Simulation summary

At the r²SCAN level, Mg2RuRh (Pmmn) shows a net spin moment of 0.00 μB per atom.
At the r²SCAN level, Mg3BO3F3 (P6_3/m) shows a formation energy from the elements of -3.34 eV atom⁻¹.
At the r²SCAN level, PaPtP (I41md) shows a volumetric mass density of 13.24 g/cm³, an atomization energy per atom of 6.34 eV atom⁻¹ and an electronic DOS g(EF) of 0.482 per eV per atom.
According to an optimally tuned hybrid (PBE-based), KRbTeSe2 (Cm) has a tuned short-range Fock exchange fraction α of 30.8 % and a position variance ⟨r²⟩ − ⟨r⟩² of the tuning Wannier function of 2.31 Å².
According to r²SCAN, Pd3Na8As (R-3m) (ISPIN = 1) has a volumetric mass density of 3.39 g/cm³, an atomization energy per atom of 2.18 eV atom⁻¹ and an electronic DOS g(EF) of 0.375 per eV per atom.
At the GGA-PBEsol level, thorium dichloride (P-3m1) shows a resistivity ρ at 300 K of 26.7 uOhm cm.
According to r²SCAN+rVV10, Sn2CsCl5 (I4/mcm) has a volume of 30.0 Å3/atom. When it is measured, the volume is 30.91 Å³/atom (diffraction).
According to phonons alone in PBEsol, at 300 K, Cu8KSe2 (Cmmm) has an electron mean free path at 300 K of 11.7 nm.
According to the Wannier-Mott model (on r²SCAN's masses and permittivity), thallium(I) bromide (Cmcm) has an exciton radius in the hydrogenic Wannier-Mott model of 16.8 Å and a Wannier–Mott exciton Rydberg energy Ry* of 0.080 eV.
According to r²SCAN+rVV10, orthorhombic barium iodide has a volumetric mass density of 5.19 g/cm³, a decomposition energy (negative if stable) of -306 meV per atom and an atomization energy per atom of 3.81 eV atom⁻¹. As measured, it has a density of 5.15 g/cm³ (printed as specific gravity) and a cohesive energy of 237 kcal/mol.
According to r²SCAN, MgKSb (F-43m) has a volume of 33.6 Å3/atom. In the lab, MgKSb (P4/nmm) shows a volume of 31.65 Å³/atom (diffraction).
At the DD-r²SCANH with spin-orbit coupling level, TaLi2SbO6 (R3) shows a calculated band gap of 5.93 eV.
At the r²SCAN level, Zr2NCl2 (R-3m) shows a degree of current spin polarization (negative when minority-spin dominated) of 0.0 %, an intraband plasma frequency maximised over crystal directions of 5.27 eV, a resistivity–MFP product of 20.3 10⁻¹⁶ Ω m², a minimum ρλ over the transport axes of 13.6 10⁻¹⁶ Ω m², a root mean square Fermi velocity of 7.59 10⁵ m/s and a r2SCAN mean in-plane plasma frequency ωp,∥ of 5.27 eV.
According to r²SCAN, SbPSe3 (P2_1/m) has a formation energy from the elements of -0.10 eV atom⁻¹.
According to GGA-PBEsol, Pd2YLiP2 (P6_3/mmc) has a volumetric mass density of 6.63 g/cm³ and an electronic DOS g(EF) of 0.39 per eV per atom.
At the HSE level, MnCuTlS2 (I-4m2) shows a calculated band gap of 2.11 eV.